Within PBEsol, cobalt gold nickel silicide (CoAuNi2Si4) in #6 is found to have a DOS near E_F (about ±0.2 eV) of 0.294 states/eV per atom.

Within PBEsol, ZrCoBi intermetallic in #216 (under uniaxial strain of +1.5% in the [110] direction, other dimensions fixed) (remark: without LO-TO splitting) is found to have a highest-frequency Γ mode without LO–TO splitting of 219 1/cm.

Within r2SCAN, ordered InAs0.25P0.25Sb0.5 in #6 (remark: doubtful: it includes the strain energy of another functional's geometry) is found to have a formation energy of -0.29 eV/atom.

PbF2 in Fm-3m was studied in PBE, where its lowest ω_opt(Γ) (< 0 if imaginary) equals 98.52 1/cm, its mean high-frequency relative permittivity equals 3.287, its long-wavelength refractive index n_∞ averaged over polarisation directions equals 1.813 and its n_e − n_o equals 0.000. As measured, PbF2 (Fm-3m) has an electronic permittivity of 2.9 (fluorite, approximate value) and a refractive index of 1.755 (fluorite, single crystal, at 700 nm).

Within WC, barium hafnium sulfide (BaHfS3) in #99 is found to have a hole effective mass (harmonic mean over directions) of 0.547 mₑ.

Within HSE06+D3(BJ), 4H-SnS2 in P63mc is found to have a computed E_g^dir of 2.232 eV. As measured, SnS2 (CdI2 type, P-3m1) has a smallest direct gap of 2.88 eV (single crystal, forbidden direct transitions, optical absorption).

Within PBEsol+D3(BJ), ordered Si1.5Ge1.5N4 in #6 (-1.5% biaxial strain parallel to (001)) (remark: doubtful: it includes the strain energy of another functional's geometry) is found to have a strain energy per atom of 7.108 meV atom⁻¹.

indium oxide (In2O3) in #62 was studied in PBE, where its formation energy equals -1.31 eV/atom. As measured, In2O3 (bixbyite, Ia-3) has a formation enthalpy of -926 kJ/mol.

Within r2SCAN, ordered W0.75Mo0.25TiSi2 in #6 (+0.8% biaxial strain parallel to (010)) is found to have a first-shell W bond distance (max.) of 2.646 Å and a relative change in the (010) interplanar spacing of -0.915 %.

SiC in #51 was studied in PBE, where its DOS near E_F (about ±0.2 eV) equals 0.196 states/eV per atom and its mean magnitude of the group velocity on the Fermi surface equals 8.067 10⁵ m/s.

Within r2SCAN, Mg3Sb2P4 in #215 (+1.2% biaxial strain parallel to (001)) is found to have a lowest ω_opt(Γ) (< 0 if imaginary) of 75.05 1/cm.

Within r2SCAN, hexagonal WC in P-6m2 is found to have a volume of 10.4 Å3/atom. In the lab, it shows a volume of 10.32 Å³/atom (diffraction).

W2TiGeSi5 in #107 was studied in PBEsol, where its crystal density equals 8.422 g/cm^3, its average nearest-neighbour interatomic distance equals 2.620 Å, its a equals 3.206 Å, its c-axis length equals 24.11 Å and its mean distance d_avg of the 10 nearest atoms from the Ti site equals 2.678 Å.

Within HSE03, an ultrathin sheet of BiAsSe2Te (strained +1% along both in-plane axes) (remark: doubtful) is found to have a valence band maximum below the vacuum level of 6.19 eV.

SnSb in P4/mmm was studied in PBEsol (remark: doubtful), where its mean magnitude of the group velocity on the Fermi surface equals 11.38 10⁵ m/s.

Within SevenNet-0 (machine-learned potential), Pb3Si3N8 in R3 (remark: doubtful: it relaxed to a cell whose proportions differ from the given one's by over 8%) is found to have a volume of 13.2 Å3/atom.

Within PBEsol, barium bismuth tantalum sulfide (Ba2BiTaS6) in #225 is found to have a computed E_g^dir of 1.046 eV.

Within LDA, GaBP2 in P3m1 (+2% biaxial strain in the (0001) plane) is found to have a lowest ω_opt(Γ) (< 0 if imaginary) of 119.9 1/cm.

Within LDA, ordered Ba0.5Sr0.5ZrO3 in #123 (+2.4% biaxial strain parallel to (001)) is found to have a computed E_g^dir of 3.204 eV.

Within PBEsol, palladium thallium arsenide (Pd5TlAs) in #123 is found to have a volume of 16.1 Å3/atom.

Ti5CN4 in #87 was studied in SCAN, where its DOS near E_F (about ±0.2 eV) equals 0.374 states/eV per atom.

titanium nickel silicide (TiNiSi2) in #123 (-1% biaxial strain parallel to (001)) was studied in PET-OMat-S (machine-learned potential), where its strain energy per atom equals 1.814 meV atom⁻¹ and its mean in-plane stress σ_∥ (positive = tensile) equals -2.310 GPa.

ordered Mg0.5Zn0.5S0.5Se0.5 in #156 (under biaxial strain of +2.4% in the (0001) plane, other dimensions fixed) was studied in PBEsol, where its static k value equals 9.0.

cobalt germanide (CoGe2) in #64 (under an applied pressure of 4 GPa) was studied in PBEsol, where its volume equals 13.7 Å3/atom.

Within vdW-DF-C09, tungsten molybdenum rhenium sulfide (W2MoReS8) in #187 (+4.5% shear deformation between [1-100] and [0001]) is found to have a DOS near E_F (about ±0.4 eV) of 0.253 states/eV per atom.

LaZnAsO in #129 (under an applied pressure of 4 GPa) was studied in PBEsol, where its a equals 4.011 Å, its c-axis length equals 8.702 Å, its crystal density equals 7.002 g/cm^3, its average nearest-neighbour interatomic distance equals 2.435 Å and its mean distance d_avg of the 4 nearest atoms from the Zn site equals 2.526 Å. Experiment gives LaZnAsO (P4/nmm) at ambient pressure a = 4.096, c = 9.07 Å (single crystal, single-crystal X-ray diffraction).

Within PBEsol, Zn2InGaO5 in P63/mmc is found to have an a of 3.306 Å, a c-axis length of 22.41 Å, a crystal density of 6.190 g/cm^3, an average nearest-neighbour interatomic distance of 1.976 Å, a smallest first-neighbour distance of zinc of 1.959 Å and a first-shell Zn bond distance (max.) of 1.999 Å. As measured, Zn2InGaO5 (P63/mmc) has a = 3.292, c = 22.52 Å ((1,2)-type).

Within PBEsol, Si2GeO6 in #21 (+1% biaxial strain parallel to (010)) is found to have an electron effective mass of 0.55 mₑ.

Within MACE-MPA-0 (machine-learned potential), Ni2CoSn in F-43m (remark: not the ground state; without LO-TO splitting) is found to have a highest-frequency Γ mode without LO–TO splitting of 207 1/cm.

Ni5Ge2Si3 in C2/m was studied in MACE-MPA-0 (machine-learned potential), where its lowest ω_opt(Γ) (< 0 if imaginary) equals 69.73 1/cm.

Within SCAN, tin molybdenum telluride (SnMoTe4) in #10 (remark: doubtful: it includes the strain energy of another functional's geometry) is found to have a formation energy of -0.03 eV/atom.

SnSi2CGe2 in #156 (+1% biaxial strain parallel to (0001)) was studied in r2SCAN+SOC, where its volume equals 19.8 Å3/atom.